Calculated properties

1. hexagonal In2Ga in No. 189: r2SCAN mass density 6.952 g cm⁻³, mean NN distance 3.028 Å, a-axis length 8.380 Å, c lattice constant 3.527 Å, mean first-shell distance at the In site 3.289 Å
2. orthorhombic Sr2TiSnO6 in No. 25, at 2.5 GPa: PBEsol maximum first-shell bond length around tin 2.042 Å, dilatation ΔV/V -1.551 %
3. trigonal In2Ga3AlN6 in No. 156: PBE (remark: doubtful: it includes the strain energy of another functional's geometry) enthalpy of formation -0.30 eV per atom
4. monoclinic SnGe2O6 in No. 5, P1 order with 33% unlike pairs: MACE-MPA-0 (machine-learned potential) relative energy vs. the C2 ordering with 67% heteroatomic pairs 10.66 meV per atom
5. trigonal In2GaAlSb4 in No. 156: PBE+D3(BJ) (remark: doubtful) near-Fermi-level density of states (DOS, window half-width ≈ 0.2 eV) 0.026 states/eV per atom
6. orthorhombic CsLiTa2O6 in No. 25: PBEsol (remark: doubtful) directionally averaged hole effective mass (harmonic mean) 1.435 mₑ
7. α-Ga4GeO8 in No. 12: GFN1-xTB (tight binding) mean atomic volume 11.5 A^3/atom [lab value: volume 10.84 Å³/atom (diffraction)]
8. cubic SrNi3Cr4O12 in No. 204: PBE+U magnetization M 0.10 μB/atom
9. monoclinic K2O6IBr in No. 8: PBEsol (remark: without LO-TO splitting) highest-frequency Γ mode without LO–TO splitting 783 cm-1
10. hexagonal WMoTe4 in No. 187: LDA CBM effective mass 0.41 mₑ
11. tetragonal InAlSb2 in No. 115, +4.5% shear strain between [001] and [110]: PBE lowest q = 0 optical phonon frequency ν_opt (minus sign if imaginary) 48.27 cm-1
12. HfTiO4 in Pmmm, -2.4% uniaxial strain along [100]: CHGNet 0.3.0 (machine-learned potential) mean atomic volume 11.6 A^3/atom
13. FePdNiPt in P4/mmm: PBEsol magnetization M 1.13 μB/atom
14. orthorhombic Nb4CN3 in No. 65: LDA mean atomic volume 10.6 A^3/atom
15. monoclinic SnGe in No. 12, +3% biaxial strain in the (010) plane: PBE near-Fermi-level density of states (DOS, window half-width ≈ 0.2 eV) 0.489 states/eV per atom, strain energy 14.94 meV per atom, average in-plane normal stress (+ tensile, − compressive) 0.757 GPa
16. cubic Ru in No. 229: PBE mean atomic volume 14.2 A^3/atom [lab value: Ru (P63/mmc): volume 13.55 Å³/atom (diffraction)]